We ran DFT-PBEsol on PbSi5C6 (space group P3m1) (-0.8% biaxial strain in the (10-10) plane) (remark: doubtful: the gap is so narrow that the bands may be crossed or inverted) and found that its calculated E_gap is 0.1 eV. We ran DFT-HSE06 on Rb4STe (space group R-3m) and found that its calculated E_gap is 2.6 eV. When 6H-SiC (space group P63mc) (+1% axial strain along [11-20] at fixed cross-section) is calculated with HSE06@PBE, the calculated E_gap is 2.9 eV. As measured, unstrained SiC (6H, P63mc) has a band gap of 2.86 eV (300 K). When CuMgSe2 (space group R3m) (ε_[0001] = -2%, uniaxial) is calculated with DFT-PBEsol, the calculated E_gap is 0.0 eV. We ran DFT-PBEsol on α-CsCl and found that its calculated E_gap is 5.2 eV. Experiment gives it a band gap of 8.3 eV (CsCl type, mostly low-temperature values). When Ru4GeSi3 (space group Pm) is calculated with DFT-r2SCAN, the calculated E_gap is 0.0 eV. When KBiTi2O6 (space group Amm2) is calculated with DFT-HSE06, the calculated E_gap is 4.0 eV. Experimentally, K0.5Bi0.5TiO3 (alloy, P4mm) has an optical gap of 3.01 eV (ceramic, direct-gap Tauc plot, UV-visible Tauc plot). We ran DFT-PBEsol on TaVF (space group Cm) ((001) in-plane biaxial strain of +2%) and found that its calculated E_gap is 0.0 eV. We ran GW (G0W0@PBE) on alpha-LiAlO2 (space group R-3m) and found that its calculated E_gap is 9.3 eV. We ran DFT (LDA) on Mo2Se3Te (space group P3m1) (ε_[11-20] = -1%, uniaxial) and found that its calculated E_gap is 0.5 eV. In the lab, Mo2Se3Te (alloy, P63/mmc) shows an optical gap of 1.42 eV (1 layer, photoluminescence peak). We ran DFT-PBEsol on Mn3Co2RuGe6 (space group Cmmm) and found that its calculated E_gap is 0.0 eV. We ran HSE06@PBE on rutile-type ZrO2 (space group P42/mnm) ((100) in-plane biaxial strain of -1.2%) and found that its calculated E_gap is 5.5 eV. When ZrO2 (phase not stated) is measured, the band gap is 5.8 eV (gate oxide).